{"formula": "cubic Sn4GeC3", "sg": "P-43m", "case": "substitutional N impurity at the Ge site (N_Ge), substituted fraction x = 1/4", "xc": "PBE", "lattice constant a [Å]": 5.296, "mean distance from the doped site to its 4 nearest neighbours [Å]": 2.249, "change in volume per atom [%]": -4.243}
{"formula": "rock-salt YBi", "sg": "Fm-3m", "xc": "PBE", "lattice constant a [Å]": 6.331, "density [g/cm³]": 7.796, "mean distance to the nearest neighbour [Å]": 3.166, "shortest distance between two atoms [Å]": 3.166, "lab value": "a = 6.261 Å"}
{"formula": "rhombohedral LiHgP", "sg": "R3m", "case": "substitutional Cu impurity at the Hg site (Cu_Hg), 1-in-8 doping, with +3% equibiaxial strain parallel to (111)", "xc": "PBE", "lattice constant a [Å]": 4.486, "lattice constant c [Å]": 10.28, "mean distance from the doped site to its 4 nearest neighbours [Å]": 2.509, "change in volume per atom [%]": -2.068}
{"formula": "triclinic ordered In0.5Ga0.5As0.25Sb0.75", "sg": "P1", "case": "substitutional Al impurity at the Ga site (Al_Ga) (next to 4 Sb), substituted fraction x = 1/8", "xc": "r²SCAN", "lattice constant a [Å]": 4.400, "lattice constant b [Å]": 7.638, "lattice constant c [Å]": 7.652, "mean distance from the doped site to its 4 nearest neighbours [Å]": 2.663, "change in volume per atom [%]": 0.001}